First-principles data

PBE0 run on scheelite-type LLF finished: computed least direct gap = 10.79 eV, density = 6.14 g/cm³, energy above competing phases = -37 meV/atom [lab value: band gap = 10.4 eV (scheelite, single crystal), density = 6.19 g/cm³ (scheelite, single crystal)]
HSE06 run on SnZrF6 in Cmme finished: computed least direct gap = 5.34 eV
HSE06 run on glaserite-type thallium molybdate in P-3m1 finished: computed least direct gap = 4.25 eV
HSE06 run on GaMg2CuSe4 in I-42m finished: computed least direct gap = 2.21 eV
HSE06 run on PbGe2O6 in P-31m finished: computed least direct gap = 1.74 eV
HSE06 run on ZnHg2Se2S in Cmc21 finished: computed least direct gap = 0.81 eV
HSE06 run on ZnCd4Te5 in I-4 finished: computed least direct gap = 1.69 eV [lab value: ZnCd4Te5 (alloy, F-43m): band gap = 1.57 eV (300 K, optical transmission cut-on)]
HSE06 run on Al5AgS8 in P-4 finished: computed least direct gap = 3.05 eV
r2SCAN run on MoBi2O6 in Cmce finished: computed least direct gap = 0.61 eV
HSE06 run on SbO(AsO4) in P212121 finished: computed least direct gap = 3.99 eV
HSE06 run on HgBaS2 in Pmc21 finished: computed least direct gap = 2.03 eV, computed band gap with spin-orbit coupling = 1.95 eV
HSE06 run on Al2Mg2Se5 in P-3m1 finished: computed least direct gap = 2.14 eV
HSE06 run on Cu2In2Te3S in C2 finished: computed least direct gap = 1.02 eV, computed band gap with spin-orbit coupling = 0.86 eV, density = 5.70 g/cm³, energy above competing phases = 22 meV/atom
HSE06 run on PbNaF3 in R3c finished: computed least direct gap = 5.78 eV
HSE06 run on Ga4As3P in P-43m finished: computed least direct gap = 1.76 eV [lab value: Ga4As3P (alloy, F-43m): band gap = 1.72 eV (film, photoluminescence)]
HSE06+D3 run on SnGe4Te4Se in R3m finished: computed least direct gap = 0.77 eV, density = 6.32 g/cm³, energy above competing phases = 13 meV/atom
HSE06+D3 run on InKSe2 in I-42d finished: computed least direct gap = 2.26 eV, computed band gap with spin-orbit coupling = 2.23 eV, density = 4.27 g/cm³, energy above competing phases = 71 meV/atom [lab value: InKSe2 (C2/c): band gap = 2.71 eV (film, UV/visible spectroscopy)]
r²SCAN+U run on Ni4Zn3Sb2O12 in C2/c finished: computed least direct gap = 1.07 eV
HSE06 run on CdCuAgSiS4 in I-4 finished: computed least direct gap = 2.12 eV
HSE06 run on SnHgCu2SeS3 in Cm finished: computed least direct gap = 0.71 eV, computed band gap with spin-orbit coupling = 0.70 eV, density = 5.76 g/cm³, energy above competing phases = 6 meV/atom
HSE06 run on BiAg6F12 in R-3 finished: computed least direct gap = 0.20 eV
HSE06 run on Rb2AgVS4 in Fddd finished: computed least direct gap = 2.50 eV
HSE06 run on InSbSe4 in P2/m finished: computed least direct gap = 0.71 eV
HSE06 run on indium monoselenide in P63mc finished: computed least direct gap = 1.17 eV [lab value: InSe (rhombohedral, R3m): smallest direct gap = 1.35 eV]